* TlCaBr3 [Cmcm]: HSEsol volume 32 Å³/atom
* YCo2Ni3P3 [Cmcm]: r2SCAN volume 13 Å³/atom
* Li2YScO4 [P2/c]: r2SCAN volume 11 Å³/atom
* LuCoGa4Al [P4/mmm]: r2SCAN volume 16 Å³/atom
* Gd2NH3 [P-3m1]: r2SCAN volume 11 Å³/atom
* Na2BeCoO4 [Pc]: r2SCAN volume 12 Å³/atom
* MnCoGe [F-43m]: r2SCAN volume 14 Å³/atom
* SrEuS2 [R-3m]: r2SCAN+rVV10 volume 26 Å³/atom
* Zr3PbH [Pm-3m]: r2SCAN volume 18 Å³/atom
* Mn8CoGa [Pc]: r2SCAN volume 14 Å³/atom
* Be11C4N2 [P3m1]: r2SCAN+rVV10 volume 7 Å³/atom
* FeVO4 [I-4]: r2SCAN+U volume 22 Å³/atom; vs measured: FeVO4 (Cmcm): volume = 11.86 Å³/atom (diffraction)
* karrooite (MgTi2O5): r2SCAN+U volume 11 Å³/atom; vs measured: volume = 11.37 Å³/atom (diffraction)
* MgNiSi [Cmcm]: r2SCAN volume 13 Å³/atom
* YAuGe [Imm2]: r2SCAN volume 21 Å³/atom; vs measured: YAuGe (P63mc): volume = 20.52 Å³/atom (diffraction)
* KCu4Cl5 [I-4]: r2SCAN volume 22 Å³/atom
* Sr2FeO3Br [P4/nmm]: r2SCAN+U volume 17 Å³/atom; vs measured: volume = 16.72 Å³/atom (diffraction)
* GdNiPtZn3 [R3m]: r2SCAN+rVV10 volume 15 Å³/atom
* (C2H8N)2(Br2)Br2 [Pmna]: r2SCAN+D4 volume 12 Å³/atom
* MgSnF6 [Fm-3m]: r2SCAN+rVV10 volume 15 Å³/atom
* K2Cr2NF5 [P4/mmm]: r2SCAN+U volume 13 Å³/atom
* Li2TiBO5 [P4/nmm]: r2SCAN volume 9 Å³/atom
* DyRh2Si2 [I4/mmm]: PBE volume 16 Å³/atom
* SiB2O5 [C2]: PBE volume 24 Å³/atom
* Ba13Ir2Zn4 [Immm]: r2SCAN volume 46 Å³/atom
* Al3SiO6F [R3m]: r2SCAN volume 11 Å³/atom
* MnGa2Se4 [I-4]: PBE volume 26 Å³/atom; vs measured: volume = 24.76 Å³/atom (diffraction)
* BaVO3 [Cmc21]: r2SCAN+U+rVV10 volume 17 Å³/atom
* TlCaCl3 [Pm-3m]: r2SCAN volume 30 Å³/atom
* PrIr4B4 [P42/n]: PBE volume 13 Å³/atom
* LiTaPt2 [Cm]: r2SCAN volume 15 Å³/atom
* TiNbSi [P4/mbm]: r2SCAN volume 16 Å³/atom